Computed values

compound; symmetry; system; functional; result; measured
NbTa2VO8; Imm2; -; optB88-vdW; "DOS within ~0.4 eV of EF 0.398 states/eV per atom; spin polarisation in the vicinity of the Fermi level 27.69 %; highest spin moment of any atom 1.987 Bohr magnetons"; -
Ti2ZrHfSi4; Pm; +0.5% biaxial strain in the (001) plane; PET-OMat-S (machine-learned potential); volume per atom 16.4 Å³ per atom; -
TeO2; P4_2/mnm; -; DFT (PBE); volume per atom 14.8 Å³ per atom; volume = 14.50 Å³/atom (diffraction)
NbScO4; P2_1; -; GW (G₀W₀@PBE); calculated band-gap energy 4.02 eV; NbScO4 (monoclinic wolframite-type, P2/c): band gap = 4.8 eV (powder, UV-vis diffuse reflectance)
NbPCl; R3m; -; LAK; "DOS within ~0.2 eV of EF 0.784 states/eV per atom; avg. Fermi velocity vF 2.797 10⁵ m/s"; -
CaCuOS; Pmmm; -; DFT (PBE); d_max from Cu to its first coordination shell 2.237 angstrom; -
HgZnS2; P-4m2; -0.75% uniaxial strain along [100]; Stillinger-Weber (force field); "total energy per atom referenced to zero strain 0.327 meV atom⁻¹; uniaxial stress σ (positive in tension) -0.617 GPa"; -
CeO2; I4_1/amd; -; r2SCAN meta-GGA; volume per atom 18.0 Å³ per atom; CeO2 (Fm-3m): volume = 13.19 Å³/atom (295 K, diffraction)
In4N3As; Pmm2; -; DFT (PBEsol); volume per atom 18.0 Å³ per atom; -
Ga2AlBP4; R3m; -; DFT-LDA; ΔHf -0.30 eV atom⁻¹; -
Ge3Si13; Pm; +1.5% biaxial strain in the (001) plane; DFT (PBE); "hole effective mass mh* harmonically averaged over directions 0.192 m₀; total energy per atom referenced to zero strain 5.616 meV atom⁻¹; direction-averaged in-plane stress σip (positive for tension) 2.820 GPa"; -
Cu2Pt2Co; R3m; -; WC; calculated band-gap energy 0.00 eV; -
AlGaAsSb; P3m1; +1% biaxial strain in the (0001) plane; MACE-MPA-0+D3(BJ) (machine-learned potential); "total energy per atom referenced to zero strain 2.090 meV atom⁻¹; direction-averaged in-plane stress σip (positive for tension) 1.290 GPa"; -
MoW3Se6Te2; Pmm2; -; PBE+D3(BJ); volume per atom 21.0 Å³ per atom; -
NbKSe3; R3m; at 3 GPa; r2SCAN meta-GGA; "unit-cell edge length a 7.107 angstrom; c-axis lattice parameter 8.915 angstrom; crystallographic density Dx 4.712 g/cm³; average nearest-neighbour interatomic distance 2.610 angstrom; distance from niobium to the closest atom in its first coordination shell 2.374 angstrom; d_max from Nb to its first coordination shell 2.374 angstrom"; -
hexagonal GaP; -; -0.5% biaxial strain in the (0001) plane; DFT (PBE); "hole effective mass mh* harmonically averaged over directions 0.246 m₀; total energy per atom referenced to zero strain 0.615 meV atom⁻¹; direction-averaged in-plane stress σip (positive for tension) -0.954 GPa"; unstrained GaP (zincblende, F-43m): hole mass = 0.5 m_e (300 K)